{"compound": "Tl2O", "space_group": "R-3m", "system": "sheet, 1 layer", "method": "r²SCAN+rVV10", "E_vac − E_CBM [eV]": 3.90}
{"compound": "ordered W0.5Mo0.5Te2", "space_group": "Pmmn", "system": "atomically thin sheet, number of layers: 4", "method": "rVV10", "cleavage energy [J m⁻²]": 0.47}
{"compound": "ordered Mg0.2Zn0.8O", "space_group": "R3m", "system": "neutral O monovacancy (site 1 of 5), 30 atoms per supercell, pure elements as reference", "method": "optB88-vdW", "remark": "doubtful: it includes the strain energy of another functional's geometry", "defect formation enthalpy ΔH_f [eV]": 4.73}
{"compound": "BaN2", "space_group": "C2/c", "system": "Se substituting for N, 1 in 16", "method": "DFT-r2SCAN", "lattice parameter a [Å]": 7.209, "b [Å]": 4.514, "cell length c [Å]": 7.418, "average distance from the impurity site to its closest neighbour [Å]": 1.825, "atomic volume change ΔΩ/Ω_0 [%]": 5.237}
{"compound": "CdHgTe2", "space_group": "R3m", "system": "Al substituting for Hg, 1 in 7", "method": "DFT (LDA)", "remark": "doubtful: it includes the strain energy of another functional's geometry", "ΔE_sub [eV]": -0.19}
{"compound": "Mg4Zn3O7", "space_group": "C2/m", "system": "Cl substituting for O (site 4 of 4), 1 in 21", "method": "DFT-PBE", "lattice parameter a [Å]": 9.864, "b [Å]": 4.314, "cell length c [Å]": 6.872, "mean distance between the dopant and its 6 nearest neighbours [Å]": 2.429, "atomic volume change ΔΩ/Ω_0 [%]": 5.169}
{"compound": "1T-tantalum(IV) sulfide", "system": "atomically thin sheet, number of layers: 2", "method": "PBE+D3(BJ)", "density of states within about 0.2 eV of the Fermi energy [states/eV per atom]": 0.486}
{"compound": "stishovite (SiO2)", "space_group": "P42/mnm", "system": "(110) surface, 11.9 Å film", "method": "HSE06@PBE", "theoretical lowest direct bandgap [eV]": 5.983, "measured": "bulk SiO2 (P42/mnm): optical gap 8.75 eV (single crystal, 290 K, optical absorption threshold)"}
{"compound": "B2 ZrRu (110) surface", "system": "film 13.7 angstroms in thickness", "method": "DFT-PBEsol", "E_surf [J m⁻²]": 2.32}
{"compound": "Rh2CdPb2Ge", "space_group": "Fmm2", "method": "SevenNet-0 (machine-learned potential)", "average volume per atom [Å3/atom]": 20.7}
{"compound": "WSiC2", "space_group": "P6_3mc", "method": "DFT-PBE", "density of states within about 0.4 eV of the Fermi energy [states/eV per atom]": 0.450}
{"compound": "ScSbSTe2", "system": "atomically thin sheet", "method": "DFT-PBEsol", "remark": "doubtful", "IP [eV]": 4.36}
{"compound": "In3GaSe3S", "space_group": "Pm", "method": "r²SCAN+rVV10", "average volume per atom [Å3/atom]": 27.3}
{"compound": "NbWO4", "space_group": "P-6m2", "system": "Sb substituting for Nb, 1 in 4", "method": "DFT (LDA)", "density of states within about 0.4 eV of the Fermi energy [states/eV per atom]": 0.265}
{"compound": "ordered MoS0.5SeTe0.5", "space_group": "P3m1", "system": "Sb incorporated on the Te sublattice, +1.6% biaxial strain in the (0001) plane, 1/4 doping", "method": "optB86b-vdW", "remark": "doubtful: it includes the strain energy of another functional's geometry", "ΔE_sub [eV]": 1.01}
{"compound": "WC-type molybdenum mononitride (11-20) surface", "system": "film 8.6 angstroms in thickness", "method": "DFT-PBEsol", "work function φ [eV]": 4.42, "measured": "MoN (phase not stated): work function 5.33 eV (capacitor top electrode material)"}